Simulation summary

Ag4Au3Zn4 (Imm2) by r²SCAN → real part of the relative permittivity at 633 nm -19, imaginary part of the relative permittivity at 633 nm 13
CsHgF6 (C2/m) by r²SCAN → NN Hg–F separation 1.91 angstrom, NN Cs–F separation 3.08 angstrom
Tb2GeB2O8 (Pbcn) by r²SCAN → volume per atom 10.5 Å³/atom [observed: volume 10.60 Å³/atom (293 K, diffraction)]
BaCuAg (P-6m2) by r²SCAN → DOS at EF 0.38 per eV per atom
TiNbAs (Pnma) by r²SCAN → NN Nb–As separation 2.58 angstrom, NN Ti–As separation 2.65 angstrom
SrLa2H8 (Immm) by r²SCAN → Bader volume averaged over Sr sites 18.0 Å^3, Bader volume averaged over La sites 20.3 Å^3, Bader volume averaged over H sites 9.5 Å^3
VPt5Ge (P4/mmm) by r²SCAN → DOS at EF 0.28 per eV per atom
Pd3Sn2 (Ibam) by r²SCAN → orbital-resolved DOS at EF for Pd 4d (eV⁻¹ per Pd atom) 0.25, orbital-resolved DOS at EF for Sn 5s (eV⁻¹ per Sn atom) 0.11, orbital-resolved DOS at EF for Sn 5p (eV⁻¹ per Sn atom) 0.43